{"compound": "Cu", "space_group": "Fm-3m", "system": "+0.8% biaxial strain in the (001) plane", "method": "DFT-PBEsol", "density of states within about 0.2 eV of the Fermi level [states/eV per atom]": 0.299, "mean Fermi velocity [10⁵ m/s]": 10.86, "Drude plasma energy (mean over directions) [eV]": 9.072, "Drude plasma energy (in the basal plane) [eV]": 9.080, "Drude plasma energy (along c) [eV]": 9.057, "resistivity times mean free path, ρλ (mean over directions) [10⁻¹⁶ Ω m²]": 6.539, "expt.": "unstrained Cu (Fm-3m): plasma energy = 9.3 eV (bulk), plasma energy = 9.3 eV (bulk, Drude parameter), plasma energy = 8.8 eV (Drude fit to optical data)"}
{"compound": "Pt2In3", "space_group": "P-3m1, #164", "method": "DFT-r2SCAN", "density of states within about 0.2 eV of the Fermi level [states/eV per atom]": 0.206, "Drude plasma energy (mean over directions) [eV]": 5.375, "Drude plasma energy (in the basal plane) [eV]": 5.879, "Drude plasma energy (along c) [eV]": 4.189, "resistivity times mean free path, ρλ (mean over directions) [10⁻¹⁶ Ω m²]": 18.63, "resistivity times mean free path, ρλ (in the basal plane) [10⁻¹⁶ Ω m²]": 15.82}
{"compound": "niccolite (nickel arsenide)", "method": "DFT-r2SCAN", "density of states within about 0.2 eV of the Fermi level [states/eV per atom]": 0.486, "Drude plasma energy (mean over directions) [eV]": 6.619, "Drude plasma energy (in the basal plane) [eV]": 6.500, "Drude plasma energy (along c) [eV]": 6.849, "resistivity times mean free path, ρλ (mean over directions) [10⁻¹⁶ Ω m²]": 8.685, "resistivity times mean free path, ρλ (in the basal plane) [10⁻¹⁶ Ω m²]": 9.128}
{"compound": "CaF2-type nickel disilicide", "system": "at a pressure of 6 GPa", "method": "DFT-PBE", "density of states within about 0.2 eV of the Fermi level [states/eV per atom]": 0.291, "mean Fermi velocity [10⁵ m/s]": 6.603}